## MgSnN$_{2}$ (R3m, rhombohedral), neutral missing N atom (next to 1 Mg and 3 Sn), 28 atoms per supercell, pure elements as reference
SevenNet-l3i5 (machine-learned potential) results
E$_{form}$: 1.66 eV

## Ti$_{4}$GeSi$_{7}$ (C2, monoclinic), neutral missing Ti atom (site 3 of 3), 24 atoms per supercell, pure elements as reference
PBEsol results
E$_{form}$: 4.01 eV

## LuHf$_{2}$Zr (P$\bar{6}$m2, hexagonal)
MACE-MPA-0 (machine-learned potential) results
remark: without LO-TO splitting
highest Γ-point phonon frequency: 101 cm^-1

## CaPd$_{2}$P$_{2}$ (I4/mmm, tetragonal)
r2SCAN+rVV10 results
DOS near E$_{F}$ (about ±0.2 eV): 0.343 states/eV per atom

## rutile SnO$_{2}$ (100), film thickness 7.2 Å
LDA results
ionization potential: 8.30 eV
lab value: SnO2 (P42/mnm): ionisation energy = 7.9 eV (valence band maximum relative to vacuum)

## BaHfO$_{2}$ (11$\bar{2}$0) (R3m, rhombohedral), film thickness 5.5 Å
PBEsol results
surface formation energy: 0.21 J m-2

## WMo (001) (P2$_{1}$/m, monoclinic), film thickness 10.4 Å
MACE-MPA-0 (machine-learned potential) results
surface formation energy: 3.20 J m-2

## HfRe2S3Se3, sheet
HSE06 results
remark: doubtful
ionization potential: 5.61 eV

## Sn$_{4}$S$_{4}$TeSe$_{3}$, two-dimensional crystal
PET-OMAD-S (machine-learned potential) results
ΔE$_{f}$: -0.32 eV/atom

## LiInO$_{2}$ (I4$_{1}$/amd, tetragonal), biaxially strained by +1.2% in the (001) plane
PBEsol results
unit-cell parameter a: 4.391 Å
c lattice constant: 9.055 Å
lab value: unstrained LiInO2 (tetragonal, α-LiFeO2 type, I41/amd): a = 4.316, c = 9.347 Å (X-ray diffraction)

## Pb$_{4}$S$_{2}$SeTe (R3m, rhombohedral)
PBE results
unit-cell parameter a: 4.381 Å
c lattice constant: 42.97 Å

## BaSrMgTeO$_{6}$ (F$\bar{4}$3m, cubic)
SCAN results
calculated max. energy gap near E$_{F}$: 2.868 eV
calculated energy separation between the highest filled and lowest empty states: 2.868 eV

## CdZnS$_{2}$ (P3m1, trigonal), Sb-on-Zn substitution (site 1 of 2), site fraction 1/8
PBEsol results
unit-cell parameter a: 3.996 Å
c lattice constant: 13.15 Å
mean dopant–neighbour distance over the 4 closest atoms: 2.691 Å
atomic volume change ΔΩ/Ω$_{0}$: 3.482 %

## ZrTiN$_{2}$ (C2/m, monoclinic), neutral missing Ti atom (site 1 of 2), periodic cell with 24 atoms
PBEsol results
DOS near E$_{F}$ (about ±0.4 eV): 0.335 states/eV per atom

## PdNi2 (C2/c), (001) surface, 8.4 Å film
PBEsol results
work function: 5.19 eV

## Se (C2, monoclinic), substitutional As (site 2 of 2), biaxial ε$_{∥}$ = +2% on (11$\bar{2}$0), doping level 1/24
r2SCAN results
remark: doubtful: it includes the strain energy of another functional's geometry
substitution energy E$_{sub}$: 0.29 eV

## LiHg3 (P63/mmc), under +1.2% of biaxial strain in the (0001) plane
PBEsol results
unit-cell parameter a: 6.318 Å
c lattice constant: 4.710 Å
lab value: unstrained LiHg3 (Ni3Sn type, hexagonal, P63/mmc): a = 6.253, c = 4.804 Å

## ScCoSi (010) (Pnma, orthorhombic), film thickness 5.9 Å
LDA results
mean nearest-neighbour (NN) spacing: 2.359 Å
geometric slab thickness excluding atomic radii: 4.083 Å
minimum nearest-neighbour distance: 2.222 Å

## LiCoSc$_{2}$ (Fm$\bar{3}$m, cubic), neutral missing Sc atom, periodic cell with 32 atoms
r2SCAN results
average outward movement of the atoms coordinating the defect site: -0.431 Å
greatest distance moved by any host atom: 0.977 Å

## CdZnO$_{2}$ (P$\bar{4}$m2, tetragonal), Al-on-Zn substitution, site fraction 1/8
PBEsol results
remark: doubtful
substitution energy E$_{sub}$: -3.84 eV

## RhCo (P63/mmc)
PBEsol results
remark: without LO-TO splitting
highest Γ-point phonon frequency: 273 cm^-1

## Cd$_{2}$SeTe (11$\bar{2}$0) (P3m1, trigonal), film thickness 6.8 Å
PBE results
surface formation energy: 0.20 J m-2

## Sr2HfTiO6 (Fm-3m)
PBE results
remark: doubtful: the cell and its end members may not have kept one structure
enthalpy of mixing ΔH$_{mix}$ from the Pm$\bar{3}$m end members SrTiO$_{3}$ and SrHfO$_{3}$: 4.329 meV per atom

## WS$_{2}$ (P6$_{3}$/mmc, hexagonal), two-dimensional crystal, 1 monolayer
LDA results
ionization potential: 5.67 eV
lab value: WS2 (R3m): ionisation energy = 5.74 eV (film, 1 layer)